Calculated properties

According to GFN1-xTB (tight binding), substitutional boron on the silicon site (site 10 of 11) in GeSi₁₅ (#38) (substituted fraction x = 1/30) has a theoretical maximum bandgap in the neighbourhood of the Fermi energy of 0.408 eV and a theoretical E_gap (HOMO-LUMO) of 0.000 eV.
According to PBE, a neutral lithium-on-niobium antisite defect in Li₂NbSbO₆ (#146) (40-site supercell) has a theoretical maximum bandgap in the neighbourhood of the Fermi energy of 2.233 eV and a theoretical E_gap (HOMO-LUMO) of 0.000 eV.
At the HSE06+D3(BJ) level, CsRbSnI₆ (#216) shows a theoretical maximum bandgap in the neighbourhood of the Fermi energy of 2.040 eV and a theoretical E_gap (HOMO-LUMO) of 0.700 eV.
According to PBEsol, a neutral germanium vacancy (6-fold site) in Ge₅SiN₈ (#166) (28-site supercell) (remark: doubtful: the moment doesn't fit the electron count, so bands are partly filled on this k-mesh) has a theoretical maximum bandgap in the neighbourhood of the Fermi energy of 1.536 eV and a theoretical E_gap (HOMO-LUMO) of 0.000 eV.
According to PBE+U, MgZn₃O₄ (#156) has a theoretical maximum bandgap in the neighbourhood of the Fermi energy of 1.391 eV and a theoretical E_gap (HOMO-LUMO) of 1.391 eV. As measured, Mg0.25Zn0.75O (alloy, wurtzite, P63mc) has a band gap of 3.8 eV (film, 300 K, optical absorption).
At the PBEsol level, a neutral nitrogen vacancy (site 4 of 6) in InGa₄AlN₆ (#156) (36-site supercell) shows a theoretical maximum bandgap in the neighbourhood of the Fermi energy of 1.064 eV and a theoretical E_gap (HOMO-LUMO) of 0.000 eV.
According to HSE06@PBE, a neutral silicon-on-carbon antisite defect (site 3 of 3) in Ge₂SiC₃ (#8) (36-site supercell) has a theoretical maximum bandgap in the neighbourhood of the Fermi energy of 0.761 eV and a theoretical E_gap (HOMO-LUMO) of 0.761 eV.
At the PBEsol level, substitutional bismuth on the titanium site (site 2 of 2) in HfZrTi₂O₈ (#44) (substituted fraction x = 1/6) shows a theoretical maximum bandgap in the neighbourhood of the Fermi energy of 0.979 eV and a theoretical E_gap (HOMO-LUMO) of 0.000 eV.
According to PBE0@PBE, a neutral oxygen vacancy (next to 1 Ga, 2 In and 1 Zn) in InGaZnO₄ (#74) (28-site supercell) has a theoretical maximum bandgap in the neighbourhood of the Fermi energy of 2.233 eV and a theoretical E_gap (HOMO-LUMO) of 2.233 eV. Experimentally, undoped InGaZnO4 (R-3m) has a band gap of 3.5 eV (single crystal).
According to SCAN, the neutral oxygen interstitial in CsTlSnF₆ (#156) (27-site supercell) (remark: doubtful) has a theoretical maximum bandgap in the neighbourhood of the Fermi energy of 1.997 eV.
At the LAK level, ScAlSe₃ (#156) shows a theoretical maximum bandgap in the neighbourhood of the Fermi energy of 1.988 eV and a theoretical E_gap (HOMO-LUMO) of 1.988 eV.
At the PBE level, a substitutional oxygen impurity in C (#227) (substituted fraction x = 1/54) shows a theoretical maximum bandgap in the neighbourhood of the Fermi energy of 1.238 eV and a theoretical E_gap (HOMO-LUMO) of 0.897 eV. As measured, C (diamond, Fd-3m) has a band gap of 5.45 eV (undoped).
According to r2SCAN+rVV10, substitutional oxygen on the nitrogen site (next to 1 B) in AlB₂N₂P (#8) (12.5% O substitution) has a theoretical maximum bandgap in the neighbourhood of the Fermi energy of 0.860 eV and a theoretical E_gap (HOMO-LUMO) of 0.000 eV.
At the r2SCAN level, substitutional oxygen on the nitrogen site (site 8 of 8) in GeSi₅N₈ (#6) (substituted fraction x = 1/16) shows a theoretical maximum bandgap in the neighbourhood of the Fermi energy of 2.873 eV and a theoretical E_gap (HOMO-LUMO) of 0.000 eV.
At the HSE06 level, a neutral Zn vacancy (site 2 of 2) in CdZnS2 (P3m1) (32-atom cell) shows a theoretical maximum bandgap in the neighbourhood of the Fermi energy of 2.249 eV, a theoretical E_gap (HOMO-LUMO) of 0.000 eV, a net spin magnetisation per cell of 1.999 Bohr magnetons and a maximum local spin moment of 0.288 Bohr magnetons.
According to PBEsol, substitutional indium on the germanium site in ilmenite-type ZnGeO₃ (substituted fraction x = 1/8) has a theoretical maximum bandgap in the neighbourhood of the Fermi energy of 2.049 eV and a theoretical E_gap (HOMO-LUMO) of 0.000 eV.
According to PBE+D4, a neutral gallium-on-aluminum antisite defect (site 2 of 3) in GaAl₃O₆ (#146) (40-site supercell) has a theoretical maximum bandgap in the neighbourhood of the Fermi energy of 4.314 eV and a theoretical E_gap (HOMO-LUMO) of 4.314 eV. In the lab, GaAl3O6 (alloy, R-3c) shows a band gap of 7.88 eV (film, XPS energy-loss onset).
According to vdW-DF-cx, a neutral gallium vacancy (next to 1 Ga and 3 Se) in Ga₂SeS (#187) (32-site supercell) has a theoretical maximum bandgap in the neighbourhood of the Fermi energy of 0.837 eV and a theoretical E_gap (HOMO-LUMO) of 0.000 eV.
According to PBE, a neutral F interstitial in RbBiF6 (R-3) (under +2% of biaxial strain in the (0001) plane, 24-atom cell) has a theoretical maximum bandgap in the neighbourhood of the Fermi energy of 5.137 eV and a theoretical E_gap (HOMO-LUMO) of 1.214 eV.
At the HSE06 level, Sn3Ge2SiN8 (Pm) shows a theoretical maximum bandgap in the neighbourhood of the Fermi energy of 2.277 eV and a theoretical E_gap (HOMO-LUMO) of 2.277 eV.
At the PBEsol level, substitutional sulfur on the nitrogen site (next to 2 Al and 2 Ga) in GaAl₂N₃ (#3) (substituted fraction x = 1/12) (remark: doubtful: it relaxed to a cell whose proportions differ from the given one's by over 8%) shows a theoretical maximum bandgap in the neighbourhood of the Fermi energy of 2.451 eV and a theoretical E_gap (HOMO-LUMO) of 0.000 eV. Experiment gives GaAl2N3 (alloy, P63mc) a band gap of 4.87 eV (film, optical transmittance and reflectance).
At the HSE06 level, P substituting for S (next to 3 Mo) in WMoS4 (P-6m2) (25% P) shows a theoretical maximum bandgap in the neighbourhood of the Fermi energy of 0.397 eV and a theoretical E_gap (HOMO-LUMO) of 0.000 eV. As measured, undoped WMoS4 (alloy, P63/mmc) has a band gap of 1.4 eV (photoluminescence at ambient conditions).
At the r2SCAN+D3(BJ) level, substitutional bromine on the sulfur site (site 3 of 3) in Hf₃Zr₂S₃Se₇ (#156) (substituted fraction x = 1/9) shows a theoretical maximum bandgap in the neighbourhood of the Fermi energy of 0.414 eV.
According to PBE+D4, a neutral O vacancy (next to 3 Al) in In2GaAlO6 (P-6m2) (30-atom cell) has a theoretical maximum bandgap in the neighbourhood of the Fermi energy of 0.834 eV and a theoretical E_gap (HOMO-LUMO) of 0.160 eV.
According to HSE06@PBE, a neutral Si-on-Sn antisite (8-fold site) in Sn2GeSiO8 (I-4) (24-atom cell) has a theoretical maximum bandgap in the neighbourhood of the Fermi energy of 2.982 eV and a theoretical E_gap (HOMO-LUMO) of 2.982 eV.
According to HSE06@PBE, SrHfO₃ (#63) has a theoretical maximum bandgap in the neighbourhood of the Fermi energy of 5.795 eV and a theoretical E_gap (HOMO-LUMO) of 5.795 eV. Experiment gives SrHfO3 (cubic perovskite, Pm-3m) a band gap of 6.1 eV.
At the B3LYP level, substitutional phosphorus on the carbon site (next to 1 Si and 3 Ti) in TiSiC₂ (#156) (biaxially strained by -1.5% in the ordered crystal's own (0001) plane, 1 out of 16) shows a theoretical maximum bandgap in the neighbourhood of the Fermi energy of 1.198 eV and a theoretical E_gap (HOMO-LUMO) of 0.000 eV.
At the rVV10 level, GeSb2STe3 (R3m) shows a theoretical maximum bandgap in the neighbourhood of the Fermi energy of 0.244 eV and a theoretical E_gap (HOMO-LUMO) of 0.244 eV.
At the PBEsol level, a neutral oxygen vacancy (site 2 of 4) in tohdite (HAl₅O₈) (28-site supercell) shows a theoretical maximum bandgap in the neighbourhood of the Fermi energy of 2.857 eV and a theoretical E_gap (HOMO-LUMO) of 2.857 eV.
According to PBE0, Y2SSe2 (P-6m2) (under -1% of biaxial strain in the (0001) plane (on the ordered crystal's own axes)) has a theoretical maximum bandgap in the neighbourhood of the Fermi energy of 2.430 eV and a theoretical E_gap (HOMO-LUMO) of 2.430 eV.
At the HSE06+D3(BJ)-ATM level, substitutional lanthanum on the calcium site in CaFCl (#194) (substituted fraction x = 1/8) shows a theoretical maximum bandgap in the neighbourhood of the Fermi energy of 6.039 eV, a theoretical E_gap (HOMO-LUMO) of 0.312 eV, a net spin magnetisation per cell of 1 Bohr magnetons and a maximum local spin moment of 0.249 Bohr magnetons.
According to HSE06@PBE, Zn2SSe (P-4m2) has a theoretical maximum bandgap in the neighbourhood of the Fermi energy of 2.501 eV and a theoretical E_gap (HOMO-LUMO) of 2.501 eV.